formula; symmetry; case; expt.; method; result
NiMn; R-3m; +1.5% biaxial strain in the (0001) plane; unstrained NiMn (P4/mmm): volume = 11.89 Å³/atom (diffraction); MACE-MPA-0 (machine-learned potential); volume per atom 11.7 Å³/atom
rhombohedral carborundum; R-3m; -; SiC (4H, P63mc): band gap = 3.26 eV (indirect); LDA; theoretical VBM–CBM gap 0.31 eV
monoclinic ordered Mg0.5Cd0.5Se0.75Te0.25; Cm; -; -; PBE; "isotropic shear modulus μ (Hill approximation) 14.79 GPa; polycrystalline Young's modulus (Hill) 39.70 GPa; Voigt-Reuss-Hill Poisson ratio ν_VRH 0.342; isotropic aggregate VP 3.731 km s⁻¹; polycrystalline shear wave velocity 1.829 km s⁻¹"
MnCoSn2O6; R3; -3.6% biaxial strain in the (0001) plane, other dimensions held; -; rigid-ion Morse (force field); "strain energy Es 35.97 meV/atom; average in-plane stress (σxx + σyy)/2 (tensile > 0) -14.99 GPa"